With GW (G0W0@PBEsol), we obtain for ordered Sn$_{0.25}$Ge$_{0.75}$Se [Pm] (under uniaxial strain of -1% in the [100] direction) a calculated E$_g$^dir of 1.067 eV.
With PBE0, we obtain for CdNSbSi [P3m1] (pressure: 0.5 GPa) a calculated E$_g$^dir of 0.855 eV.
Calculations on alpha-lithium aluminate (under uniaxial strain of +0.8% in the [1$\bar{1}$00] direction) with HSE06@PBE yield a calculated E$_g$^dir of 7.968 eV.
With HSE06@PBE, we obtain for the yttrium indium nitride Y$_2$InN$_3$ [P$\bar{3}$m1] a calculated E$_g$^dir of 1.933 eV.
With HSE06@PBE, we obtain for ordered Cs$_{0.5}$Na$_{0.5}$F [P4/mmm] a calculated E$_g$^dir of 6.071 eV.
With HSE06@PBE, we obtain for Ge$_3$Si$_2$Sn [I$\bar{4}$m2] a calculated E$_g$^dir of 0.702 eV.
Experimentally, unstrained LiTaO3 (R3c) has a smallest direct gap of 4.9 eV (298 K). Calculations on ferroelectric LiTaO3 [R3c] (-1.2% biaxial strain in the (11-20) plane) with GGA-PBEsol yield a calculated E$_g$^dir of 3.772 eV.
Calculations on the magnesium aluminum nitride Mg$_3$Al$_2$N$_4$ [C2/c] (under uniaxial strain of +3% in the [001] direction) with PBE0 yield a calculated E$_g$^dir of 4.463 eV.
With GGA-PBE, we obtain for ordered ZnSe$_{0.2}$Te$_{0.8}$ [Imm2] a calculated E$_g$^dir of 1.055 eV.
Experimentally, C (Fd-3m) has a smallest direct gap of 7.3 eV (diamond). With PBE+SOC, we obtain for C [Fd-3m] a calculated E$_g$^dir of 5.599 eV.
Calculations on ScAlN2 [P4/mmm] with HSE yield a calculated E$_g$^dir of 1.818 eV.
With TASK, we obtain for SeTe$_5$Zn$_6$ [P3m1] a calculated E$_g$^dir of 2.023 eV.
Experimentally, unstrained Si3N4 (P31c) has an optical gap of 5.6 eV (powder, diffuse reflectance edge). With HSE06@PBE, we obtain for α-Si3N4 [P31c] (+2% biaxial strain in the (0001) plane) a calculated E$_g$^dir of 5.749 eV.
With PBE0@PBE, we obtain for the thallium yttrium sulfide TlYS$_2$ [R$\bar{3}$m] a calculated E$_g$^dir of 4.042 eV.
With HSE, we obtain for K$_2$Li$_8$NbO$_{10}$Ta [P1] (+0.8% biaxial strain parallel to (010)) a calculated E$_g$^dir of 5.718 eV.
When SiO2 (P42/mnm) at ambient pressure is measured, the optical gap is 8.75 eV (single crystal, 290 K, optical absorption threshold). Calculations on SiO2 [P41212] (at 6 GPa) with PBE+D3 yield a calculated E$_g$^dir of 5.842 eV.